DFT results

[PBE+rVV10L] ordered W0.25Mo0.75Te2 [Pm, no. 6]: volume = 26 Å³ per atom
[DFT-PBE] ScBa2NbO6 [P4/mmm]: calculated smallest direct gap = 0.666 eV
[GFN1-xTB (tight binding)] ordered Ga0.5Al0.5P [P-4m2, no. 115]: lowest optical phonon at the zone centre (negative if imaginary) = 106.0 cm⁻¹
[DFT-PBE] ordered ZnGa1.5Al0.5O4 [R-3m, no. 166], -0.75% equibiaxial strain in (0001): calculated smallest direct gap = 3.074 eV
[SevenNet-l3i5 (machine-learned potential)] gold gallium telluride AuGaTe2 [P4/mmm, no. 123], P4/mmm-ordered, unlike-pair fraction 50%: bulk modulus = 57 GPa
[DFT-PBEsol] Ti2NF2I [Pmmm, no. 47]: density = 4.968 g/cm³, mean distance to the nearest neighbour = 2.132 Å, lattice constant a = 3.219 Å, lattice constant b = 3.904 Å, lattice constant c = 7.305 Å, mean distance from the I site to its 4 nearest neighbours = 2.897 Å
[SevenNet-l3i5 (machine-learned potential)] cerium hafnium silicide CeHf3Si4 [Pm, no. 6], uniaxial strain ε = -0.5% along [100]: energy relative to the unstrained cell = 0.261 meV/atom, uniaxial stress, positive in tension = -0.905 GPa
[DFT-PBE] intermetallic RhSn [P6_3/mmc, no. 194] (remark: without LO-TO splitting): highest zone-center phonon = 196 cm⁻¹
[revPBE] Cu2GePSb [P4mm, no. 99]: calculated band gap = 0.0 eV
[revPBE] Ni3AuCu2Sn2 [Pm], +1.2% biaxial strain in the (001) plane: density of states within about 0.2 eV of the Fermi level = 0.593 states/eV per atom, energy relative to the unstrained cell = 1.833 meV/atom, mean in-plane stress, positive in tension = 1.440 GPa
[PET-OMat-S (machine-learned potential)] Pb5C4Ge [R3m, no. 160] (remark: doubtful: it includes the strain energy of another functional's geometry): formation energy = 1.3 eV per atom
[DFT-PBE] ZrSiO4 (zirconium(IV) silicate) [C2, no. 5]: volume = 24 Å³ per atom; vs experiment: ZrSiO4 (I41/amd): volume 10.97 Å³/atom (diffraction)
[SevenNet-0+D3(BJ) (machine-learned potential)] Rb2BaMgP2O8 [P-3m1, no. 164]: shear modulus (Hill average) = 34.94 GPa, Young's modulus (Hill average) = 90.66 GPa, elastic constant C11 = 143.2 GPa, elastic constant C12 = 73.32 GPa, elastic constant C13 = 26.12 GPa, elastic constant C33 = 139.8 GPa
[WC] cubic tin monotelluride, -2% equibiaxial strain in (001): energy relative to the unstrained cell = 12.32 meV/atom, mean in-plane stress, positive in tension = -3.268 GPa
[DFT-PBEsol] GeWO5 [I4mm, no. 107], at p = 6 GPa: lattice constant a = 5.023 Å, lattice constant c = 8.551 Å, density = 5.180 g/cm³, mean distance to the nearest neighbour = 1.781 Å, shortest distance from Ge to its first shell of neighbours = 1.781 Å, longest distance from Ge to its first shell of neighbours = 1.789 Å
[DFT-r2SCAN] ordered GeS0.5Se0.5 [Pmn2_1, no. 31] (remark: doubtful: it includes the strain energy of another functional's geometry): formation energy = -0.2 eV per atom